DFT results

When Ni₂SrTeO₆ in R3 is calculated with r2SCAN, the lattice constant a is 5.324 Å and the lattice constant c is 14.52 Å. When Si at the Al position (next to 6 Al, 2 Mo, 2 Rh and 2 W) in intermetallic WMoRhAl₅ in P4/mmm (1 of 20 replaced) is calculated with r2SCAN, the lattice constant a is 3.821 Å, the lattice constant c is 8.089 Å, the mean distance from the doped site to its 12 nearest neighbours is 2.752 Å and the change in volume per atom is -0.295 %. When the cesium lutetium telluride CsLuTe₂ in R-3m is calculated with HSE06, the lattice constant a is 4.478 Å, the lattice constant c is 26.61 Å, the density is 6.072 g/cm³, the mean distance to the nearest neighbour is 3.252 Å and the shortest distance between two atoms is 3.071 Å. We ran r2SCAN on AlV₂C MAX phase and found that its lattice constant a is 2.884 Å and its lattice constant c is 13.12 Å. In the lab, AlV2C (P63/mmc) shows a = 2.918 Å (powder, X-ray diffraction). When Al₂In₂AsSb₃ in P3m1 is calculated with r2SCAN, the lattice constant a is 4.411 Å and the lattice constant c is 14.52 Å. When La2Ni3Pd4 in Fmmm is calculated with r2SCAN, the lattice constant a is 5.078 Å, the lattice constant b is 9.032 Å, the lattice constant c is 13.37 Å, the density is 9.526 g/cm³, the mean distance to the nearest neighbour is 2.683 Å and the mean distance from Pd to its 11 nearest neighbours is 2.881 Å. When the strontium titanium fluoride SrTiF₆ in R-3m is calculated with HSE06, the lattice constant a is 7.208 Å, the lattice constant c is 7.048 Å, the density is 3.920 g/cm³, the mean distance to the nearest neighbour is 1.964 Å and the mean distance from Sr to its 12 nearest neighbours is 2.748 Å. When CaGe3S4 in Pm is calculated with rVV10, the lattice constant a is 4.080 Å, the lattice constant b is 3.890 Å and the lattice constant c is 11.32 Å. When Se substituting for O (4-fold site) in orthorhombic LaScO3 in Pnma (1 in 24) is calculated with HSE06, the lattice constant a is 5.755 Å, the lattice constant b is 8.394 Å, the lattice constant c is 5.716 Å, the mean distance from the doped site to its 4 nearest neighbours is 2.672 Å and the change in volume per atom is 4.215 %. When Cu substituting for Co (12-fold site) in Co4N in Pm-3m (1 in 32) is calculated with PBEsol, the lattice constant a is 3.671 Å, the mean distance from the doped site to its 12 nearest neighbours is 2.658 Å and the change in volume per atom is 0.090 %. We ran PBEsol on Ge₅S₂Se₂Te in Cm and found that its lattice constant a is 6.773 Å, its lattice constant b is 3.910 Å and its lattice constant c is 16.52 Å. We ran r2SCAN on MoIrRh3Ni3 in P-4m2 (remark: doubtful: the result may have an error that comes from the set-up or the analysis) and found that its lattice constant a is 3.694 Å. We ran r2SCAN+D3(BJ) on the hafnium niobium telluride Hf₂NbTe₂ in I4/mmm and found that its lattice constant a is 3.636 Å and its lattice constant c is 17.97 Å. We ran r2SCAN on intermetallic VCo₂Pt in P4/mmm (remark: doubtful) and found that its lattice constant a is 3.684 Å and its lattice constant c is 3.658 Å. We ran r2SCAN on a Ba substitutional in bcc Nb (x_Ba = 3.12%) and found that its lattice constant a is 3.324 Å, its mean distance from the doped site to its 8 nearest neighbours is 2.977 Å and its change in volume per atom is 1.982 %. When Zn at the Ga position (site 3 of 6) in Ga₆PAs₅ in Pm (1 of 12 replaced) is calculated with r2SCAN, the lattice constant a is 6.887 Å, the lattice constant b is 3.970 Å, the lattice constant c is 9.758 Å, the mean distance from the doped site to its 4 nearest neighbours is 2.409 Å and the change in volume per atom is -0.328 %. When Cs at the Ba position in barium nickel oxide Ba₃NiO₄ in R-3c (1 of 12 replaced) is calculated with r2SCAN, the lattice constant a is 7.878 Å, the lattice constant c is 16.78 Å, the mean distance from the doped site to its 7 nearest neighbours is 3.020 Å and the change in volume per atom is 1.860 %. We ran r2SCAN on In at the Zn position (next to 6 Pd and 8 Zn) in intermetallic Pd₂Zn₃ in R-3m (1 of 21 replaced) and found that its lattice constant a is 4.225 Å, its lattice constant c is 13.84 Å, its mean distance from the doped site to its 14 nearest neighbours is 2.877 Å and its change in volume per atom is 1.561 %. We ran r2SCAN on Pb substituting for Ga in chalcopyrite CuGaTe2 in I-42d (1 in 8) and found that its lattice constant a is 6.076 Å, its lattice constant c is 12.16 Å, its mean distance from the doped site to its 4 nearest neighbours is 2.967 Å and its change in volume per atom is 2.653 %. We ran r2SCAN on intermetallic Fe₃Co₂Ni₂ in R3m and found that its lattice constant a is 2.494 Å, its lattice constant c is 43.70 Å, its density is 8.524 g/cm³, its mean distance to the nearest neighbour is 2.491 Å and its shortest distance between two atoms is 2.488 Å. We ran PBEsol on Ta at the Np position in neptunium phosphide NpP in Fm-3m (1 of 16 replaced) and found that its lattice constant a is 5.477 Å, its mean distance from the doped site to its 6 nearest neighbours is 2.627 Å and its change in volume per atom is -2.383 %. We ran PBEsol on intermetallic CoAg₃Cu₂ in C2/m and found that its lattice constant a is 8.945 Å, its lattice constant b is 2.721 Å, its lattice constant c is 7.497 Å, its density is 10.11 g/cm³, its mean distance to the nearest neighbour is 2.568 Å and its β of the conventional cell is 113.5 °. When Nb₃SiN in Cmcm is calculated with r2SCAN, the lattice constant a is 3.317 Å, the lattice constant b is 10.40 Å, the lattice constant c is 8.175 Å, the density is 7.559 g/cm³, the mean distance to the nearest neighbour is 2.257 Å and the shortest distance between two atoms is 2.133 Å. When intermetallic La₃Ni₈Sn in Cm is calculated with r2SCAN, the lattice constant a is 8.846 Å, the lattice constant b is 5.107 Å and the lattice constant c is 8.858 Å.